Calculations on rhombohedral LuAlO3 (LuAP) (R3c) with DFT (PBE) yield a density of 7.98 g/cm³, an energy above competing phases of 72 meV/atom and a cohesive energy of 6.60 eV/atom. Experimentally, LuAlO3 (perovskite, Pnma) has a density of 8.3 g/cm³ (single crystal, Ce-activated).
With r2SCAN with independent particles and HSE06's gap, at long wavelengths, we obtain for cubic dicalcium silicide (gap: HSE06, wavelength: 589, thickness: 500) a long-wave refractive index by independent particles of 3.15 and a long-wave birefringence by independent particles of 0.000. Experiment gives Ca2Si (Pnma) a refractive index of 3.53 (film, transmission and reflection spectra).
With r2SCAN+U, we obtain for monoclinic Fe2CsO4 (C2) a largest atomic moment of 3.41 μB, a magnetisation of 0.00 T and a lead of parallel spins over the best other order of -178 meV per magnetic atom.
Calculations on tetragonal ThGeTe (P4/nmm) with r2SCAN+rVV10 yield an energy of formation of -1.1 eV/atom.
Calculations on orthorhombic Mg7Dy (Pmmn) with DFT (PBE) yield an energy of formation of 0.0 eV/atom.
Calculations on tetragonal MgP4 (magnesium tetraphosphide) (P4_12_12) with DFT (r2SCAN) yield a density of 2.50 g/cm³, an energy above competing phases of -109 meV/atom and a cohesive energy of 3.45 eV/atom. Experimentally, MgP4 (CdP4 type, P21/c) has a density of 2.56 g/cm³ (powder, directly measured density).
With DFT (PBE), we obtain for tetragonal MgLiBN2 (I-4m2) a net moment of 0.0 μB/atom.
With DFT (r2SCAN), we obtain for U3P2S4 (Pmmn) a volume of 20 Å³/atom.
Calculations on rhombohedral NiBO3 (R-3) with hybrid DFT (HSE06) yield a calculated band gap of 1.5 eV.
With DFT (PBE), we obtain for CsMnF4 (R-3) a calculated band gap of 2.7 eV.
Calculations on tetragonal LiMnO2 (I41/amd) with DFT (r2SCAN) yield a density of 4.25 g/cm³, an energy above competing phases of 10 meV/atom and a cohesive energy of 4.81 eV/atom. Experimentally, LiMnO2 (orthorhombic, Pmmn) has a density of 4.2 g/cm³.
With r2SCAN+rVV10, we obtain for Cs2CrP2 (Cmcm) (remark: the magnetic order is undecided) a net moment of 0.0 μB/atom.
With DFT (r2SCAN), we obtain for orthorhombic OsCrO4 (Cmmm) a largest atomic moment of 2.27 μB, a magnetisation of 0.00 T, a size of the spin polarisation at Fermi level of 0.0 % and a lead of parallel spins over the best other order of -51 meV per magnetic atom.
Calculations on cubic BiTlNa2 (Fm-3m) (temperature: 300) with scattering in proportion to the density of states in r2SCAN with spin-orbit coupling yield a Seebeck coefficient without doping at 300 K, with scattering in proportion to the density of states of -47 μV/K.
Calculations on monoclinic Pt3BrCl5 (Cm) with r2SCAN+rVV10 yield a lowest optical vibration at Γ of 23 cm⁻¹ and a highest vibration at Γ, without the longitudinal shift of 347 cm⁻¹.
With DFT (r2SCAN), we obtain for orthorhombic Mg2NI (Pna2_1) a density of 3.64 g/cm³ and a cohesive energy of 3.28 eV/atom.
Calculations on orthorhombic MnPa2Si4 (Amm2) with DFT (r2SCAN) (remark: the magnetic order is undecided) yield a net moment of 0.2 μB/atom.
Calculations on Rb2MgI4 (I4/mmm) with HSEsol yield a volume of 42 Å³/atom.
Calculations on monoclinic Bi2HgCs4 (C2/m) with r2SCAN+rVV10 yield an energy of formation of -0.5 eV/atom.
With DFT (r2SCAN), we obtain for cubic Ni6U3Si2 (Im-3m) (remark: the magnetic order is undecided) a net moment of 0.0 μB/atom.
Calculations on hexagonal RuZr5Sb3 (P6_3/mcm) with DFT (PBE) yield a volume of 21 Å³/atom.
Calculations on triclinic Ca2MnO5H3 (P-1) with r2SCAN+U+rVV10 yield a volume of 11 Å³/atom.
With r2SCAN+rVV10, we obtain for trigonal Na3MoCl6 (sodium hexachloromolybdate(III)) (P-31c) a volume of 24 Å³/atom. In the lab, it shows a volume of 25.05 Å³/atom (293 K, diffraction).
With hybrid DFT (HSE06), we obtain for rhombohedral K3BP2 (R-3m) a calculated band gap of 2.4 eV.
Calculations on monoclinic Zn4Ni5La3 (Cm) with DFT (r2SCAN) yield a density of 8.04 g/cm³, a cohesive energy of 3.71 eV/atom and a states at Fermi level of 0.59 per eV per atom.
Calculations on monoclinic VCr2O5 (C2/c) (transition: Néel) with PBE force theorem yield a Curie-Weiss temperature by the force theorem of -110 K.
With DFT (r2SCAN), we obtain for monoclinic MnFeO4H2 (P2_1) a volume of 8 Å³/atom.
Calculations on Hf2HgSe (P-6m2) with DFT (r2SCAN) yield an energy of formation of -0.6 eV/atom.
With DFT (PBE), we obtain for orthorhombic TaAgCs2S4 (Fddd) a volume of 34 Å³/atom. As measured, TaAgCs2S4 (Fddd) has a volume of 32.40 Å³/atom (diffraction).
Calculations on orthorhombic VF4 (vanadium tetrafluoride) (Cmme) with r2SCAN+U+rVV10 fit to orders, mean field yield a mean-field Néel temperature by the fit to orders of 89 K.
Calculations on BiIr2SbS2 (P21) with r2SCAN+rVV10 yield a density of 11.33 g/cm³, an energy above competing phases of 17 meV/atom and a cohesive energy of 4.91 eV/atom.
Calculations on perovskite VMnO3 (Pnma) with DFT (r2SCAN) yield a volume of 11 Å³/atom.